Compound, Symmetry, Case, Method, Remark, Result, measured
cubic perovskite MgTlF3, -, at a pressure of 4 GPa, M06-SX, -, calculated smallest direct gap 5.548 eV, -
SnCl2, C2/m, biaxially strained by +1.2% in the (100) plane, LDA, -, "energy relative to the unstrained cell 0.454 meV/atom; mean in-plane stress, positive in tension 0.248 GPa", -
La2PdSi3, Pmm2, biaxially strained by +2% in the (001) plane, r²SCAN, -, longest distance from Pd to its first shell of neighbours 2.432 Å; strain normal to the (001) plane -1.165 %, -
MgSn8, I4/mmm, -, PET-OMat-S (machine-learned potential), without LO-TO splitting, highest zone-center phonon frequency 150 cm⁻¹, -
Ru5RhAl6, P4/mmm, -, LAK, -, density of states within about 0.4 eV of the Fermi level 0.617 states/eV per atom, -
In3Al3N2As4, P3m1, -, PBEsol, -, lowest optical phonon at the zone centre (negative if imaginary) 16.79 cm⁻¹, -
In3AlSb2As2, R3m, -, PET-OMat-S (machine-learned potential), -, lowest optical phonon at the zone centre (negative if imaginary) 28.14 cm⁻¹, -
LiYSe2, P3m1, -, PBEsol, -, mean electron effective mass 0.73 electron masses, -
LiIn4F5, I4/m, -, r2SCAN+rVV10, -, hole mass (harmonic mean over directions) 1.014 m_e, -
Cs2KIrH6, Fm-3m, -, MACE-MPA-0 (machine-learned potential), -, lowest optical phonon at the zone centre (negative if imaginary) 67.28 cm⁻¹, -
KCd2GaSe4, I-4, -, PBEsol, -, shear modulus (Hill average) 3.10 GPa; Young's modulus (Hill average) 9.06 GPa; elastic constant C11 47.49 GPa; elastic constant C12 36.61 GPa; elastic constant C13 37.75 GPa, -
Mg4SSe3, Pm-3m, -1% uniaxial deformation along [001], LDA, -, volume 18.9 Å³ per atom, -
L12 AuAg3, -, -, r²SCAN, -, volume 17.3 Å³ per atom, -
Zn6SnO8, Fm-3m, -, MS1, -, mean electron effective mass 0.20 electron masses, -
AuSn, Pm-3m, -, RPA@r2SCAN, -, energy relative to the P63/mmc structure 129.7 meV/atom, -
CaTi2N3, Immm, -, TM, -, density of states within about 0.2 eV of the Fermi level 0.381 states/eV per atom, -
TiAuAl, Immm, -, AM05, -, density of states within about 0.2 eV of the Fermi level 0.841 states/eV per atom, -
YHfN, P-6m2, -, r²SCAN, without LO-TO splitting, highest zone-center phonon frequency 551 cm⁻¹, -
SrLa2Se3, P-3m1, -, HSE06, -, bulk modulus 61 GPa, -
Al4PAs2Sb, P-42m, -, vdW-DF3-opt2, -, hole mass (harmonic mean over directions) 0.246 m_e, -
InAl2N3, P3m1, +2% uniaxial deformation along [0001], r²SCAN, -, volume 12.2 Å³ per atom, -
CsRbSbF5, Amm2, -, TPSSh, -, calculated band gap 5.79 eV, -
TaSe2H, Cm, -, r2SCAN+D3(BJ), -, volume 16.8 Å³ per atom, -
α-BeSO4, -, -, PBEsol, -, lattice constant a 4.529 Å; lattice constant c 6.931 Å; density 2.454 g/cm³; mean distance to the nearest neighbour 1.505 Å, "a = 4.49, c = 6.9 Å (diffraction), density 2.443 g/cm³ (tetragonal, 298 K)"
Sn3Ge2C, I-4m2, -, r²SCAN, -, lowest optical phonon at the zone centre (negative if imaginary) 51.99 cm⁻¹, -
CaZr2Pt3, P4/mmm, -, PBEsol, without LO-TO splitting, highest zone-center phonon frequency 206 cm⁻¹, -
AlB2-type VB2, -, -, HISS+SOC, -, calculated band gap 0.00 eV, "band gap 0 eV (a metal, no gap)"
Ti6ZnSi, P-6m2, -, r²SCAN, -, volume 15.7 Å³ per atom, -
ScPt2Ag, I4/mmm, cell parameters taken from ScPt2Zn, r²SCAN, -, "density of states within about 0.2 eV of the Fermi level 0.290 states/eV per atom; mean Fermi velocity 6.791 10⁵ m/s; Drude plasma energy (mean over directions) 5.058 eV; Drude plasma energy (in the basal plane) 4.764 eV; Drude plasma energy (along c) 5.600 eV; resistivity times mean free path, ρλ (mean over directions) 14.64 10⁻¹⁶ Ω m²", -
Zr2W3Al, R-3m, -, RPA@r2SCAN, -, formation energy -0.14 eV per atom, -
RuRh, P4/nmm, -, HSEsol, -, density of states within about 0.2 eV of the Fermi level 0.817 states/eV per atom; mean Fermi velocity 7.047 10⁵ m/s, -
HfPt3, Pm-3m, cell parameters taken from VPt3, r²SCAN, without LO-TO splitting, highest zone-center phonon frequency 203 cm⁻¹, -